At the LDA level, B20 cobalt monosilicide [P213] shows a volume of 10.4 Å³/atom.
At the r2SCAN level, Mn4Si7 [P-4c2] (-1.6% uniaxial strain along [001]) shows a volume of 11.5 Å³/atom. In the lab, unstrained Mn4Si7 (P-4c2) shows a volume of 12.12 Å³/atom (diffraction).
According to rVV10, ReMoTiS6 [P3m1] has a volume of 18.7 Å³/atom.
At the PBEsol level, NiAg2GeSe4 [I-4] (no spin) shows a volume of 22.9 Å³/atom.
At the B3LYP level, Cd2BO3F [R-3c] shows a volume of 21.1 Å³/atom.
According to r2SCAN+D3(BJ), C4H8N2O2Se [P-1] (at 1.5 GPa) has a volume of 8.8 Å³/atom.
At the r2SCAN level, Ni3Pt2Fe3 [R3m] shows a volume of 12.6 Å³/atom.
According to r2SCAN, ZrMo2SiC4 [P3m1] has a volume of 12.9 Å³/atom.
According to PBEsol, Ga2Al2Co3Mn [P4/mmm] (P4/mmm order with 8% unlike pairs) has a volume of 11.7 Å³/atom.
At the r2SCAN level, PtIrRuMo3 [Amm2] (-1.2% uniaxial strain along [001]) shows a volume of 14.8 Å³/atom.
According to r2SCAN, CrMo5 [C2/m] (+0.5% uniaxial strain along [010]) has a volume of 15.1 Å³/atom.
According to PBEsol, AlWTiC [P-6m2] (-1% uniaxial strain along [1-100]) has a volume of 13.1 Å³/atom.
At the rev-vdW-DF2 level, HfZr2STe5 [Cm] (-1% biaxial strain in the (001) plane) shows a volume of 28.7 Å³/atom.
According to PET-OMat-S (machine-learned potential), ThLi2As2 [P-3m1] has a volume of 22.4 Å³/atom.
At the LDA level, RuMn7 [Im-3m] (remark: doubtful) shows a volume of 10.7 Å³/atom.
According to PET-OMat-S (machine-learned potential), Al2YInN4 [P3m1] (+3% biaxial strain in the (0001) plane) has a volume of 14.3 Å³/atom.
According to PBEsol, IrPt4Ni3 [I4/mmm] has a volume of 13.3 Å³/atom.
According to PBEsol, Ag2NiAu [P4/mmm] has a volume of 15.1 Å³/atom.
According to rVV10, C10H12Br2CuN4O2 [P-1] (at 1 GPa) has a volume of 10.0 Å³/atom. Experimentally, C10H12Br2CuN4O2 (P-1) at ambient pressure has a volume of 10.84 Å³/atom (123 K, diffraction).
At the HSE06 level, Al2MgSe4 [Aem2] shows a volume of 25.5 Å³/atom.
At the rMS-RPBEl level, VRuGa [P63/mmc] shows a volume of 13.7 Å³/atom.
At the MACE-MPA-0 (machine-learned potential) level, Ag3Na3Sb2 [R-3m] shows a volume of 26.8 Å³/atom.
At the HSE06 level, SnGe2C4Si [I-4] shows a volume of 12.3 Å³/atom.
At the HSE06 level, W12MoNb2Ta [Fmmm] (at 4 GPa) shows a volume of 15.9 Å³/atom.